Pd₄TlSb₁₂ (Im3̄) | r2SCAN | cell volume per atom: 26 Å^3/atom
FeCo4Al3 (P4/mmm) | r2SCAN | cell volume per atom: 11 Å^3/atom
Zn₂SbN₃ (zinc antimony nitride) (Cc) | r²SCAN+rVV10 | cell volume per atom: 13 Å^3/atom
TaTe4 (P4/ncc) | r2SCAN | cell volume per atom: 30 Å^3/atom [expt.: TaTe4 (P4cc): volume 28.89 Å³/atom (diffraction)]